Computed values

With SCAN, we obtain for BaMnF4 (Cmc21) a volume of 15.7 Å³/atom. Experiment gives BaMnF4 (Cmc21) a volume of 15.93 Å³/atom (245 K, diffraction).
With SCAN, we obtain for BiMnO3 (C2/c) an energy of formation of -1.60 eV/atom.
With PBE0, we obtain for monoclinic Li2In2SiS6 (#9) a volume of 22.4 Å³/atom. In experiments on it, the volume is 21.87 Å³/atom (296 K, diffraction).
With B3LYP, we obtain for orthorhombic CsTmZnTe3 (#63) (remark: 4f levels left out) a calculated band gap of 2.59 eV.
Calculations on full-Heusler Co2TiSi with HSEsol yield a net moment of 0.50 μB/atom. When Co2TiSi (Fm-3m) is measured, the saturation moment per atom is 0.49 μB (L2_1 Heusler, 5 K, SQUID magnetometry).
With HSE06, we obtain for double perovskite Ba2MgWO6 (#225) (remark: without LO-TO splitting) a top optical phonon of 832 cm-1. Measurements on it find a highest zone-centre phonon of 817 cm⁻¹ (ordered perovskite, nu1 mode of WO6 octahedron, Raman).
Calculations on NH4Cl phase III with LAK yield a lattice constant a of 3.827 Å.
With r2SCANh, we obtain for Sc3CrO6 (R-3) a volume of 11.3 Å³/atom.
With r2SCANh, we obtain for tetragonal scheelite BiVO4 (I41/a) a lattice constant a of 5.106 Å and a lattice constant c of 11.599 Å. Measurements on BiVO4 (I41/a) find a = 5.147, c = 11.722 Å (tetragonal scheelite type).
Calculations on CuAl2-type Zr2Ni with r2SCAN+D3 yield a lattice constant a of 6.443 Å and a lattice constant c of 5.199 Å. Measurements on Zr2Ni (I4/mcm) find a = 6.477, c = 5.241 Å (diffraction).
With r2SCAN0, we obtain for CaWO4 (I41/a) a bulk modulus of 87 GPa. In experiments on it, the bulk modulus is 77 GPa (scheelite, powder, high-pressure X-ray diffraction).
With BEEF-vdW, we obtain for cubic GdPd3 (#221) a volume of 18.4 Å³/atom. In experiments on GdPd3 (Pm-3m), the volume is 16.98 Å³/atom (diffraction).
Calculations on L12 YPd3 (Pm-3m) with r2SCAN+rVV10 yield a volume of 16.9 Å³/atom. As measured, it has a volume of 16.89 Å³/atom (diffraction).
Calculations on orthoferrite YbFeO3 (Pnma) with HSE06+D3 yield an energy of formation of -2.68 eV/atom.
Calculations on Fe2As (P4/nmm) with optB86b-vdW yield a bulk modulus of 156 GPa. As measured, Fe2As (P4/nmm) has a bulk modulus of 168.6 GPa (high-pressure synchrotron X-ray diffraction).
Calculations on Heusler Co2VGa with HSEsol yield a spin moment of Co of 1.45 μB and a spin moment of V of 0.52 μB.
Calculations on tetragonal EuIr2Si2 (#139) with BLYP yield a spin moment of Eu of 6.67 μB.
With optB86b-vdW, we obtain for cubic TlI a volume of 36.9 Å³/atom. Measurements on it find a volume of 36.99 Å³/atom (diffraction).
Calculations on cubic BaTiO3 (Pm-3m) with r2SCAN0 yield a volume of 12.5 Å³/atom. In the lab, BaTiO3 (Pm-3m) shows a volume of 12.86 Å³/atom (diffraction).
With PBE, we obtain for cubic perovskite KMgF3 a bulk modulus of 66 GPa. In experiments on KMgF3 (Pm-3m), the bulk modulus is 75.1 GPa (adiabatic).
With PBE0, we obtain for rock-salt LaSe (#225) a lattice constant a of 6.076 Å. As measured, LaSe (Fm-3m) has a = 6.066 Å (NaCl type).
With PBE, we obtain for rock-salt KCl (Fm-3m) a calculated band gap of 5.05 eV. Measurements on it find a band gap of 8.7 eV (single crystal, direct).
With RPBE, we obtain for antifluorite Mg2Si a bulk modulus of 52 GPa. As measured, it has a bulk modulus of 55 GPa.
With r2SCANh, we obtain for c-BN (remark: without LO-TO splitting) a top optical phonon of 1061 cm-1. In the lab, BN (F-43m) shows a highest zone-centre phonon of 1055 cm⁻¹ (zinc blende, UV Raman).